Computed values

formula & symmetry & system & theory & calculated smallest direct gap [eV] & experiment \\
\hline
Sr2Sb2O2S3 & C2/m, no. 12 & biaxially strained by -2.4% in the (001) plane & evGW0@r²SCAN & 2.239 & unstrained Sr2Sb2O2S3 (P21/c): band gap = 2.44 eV (powder, diffuse reflectance) \\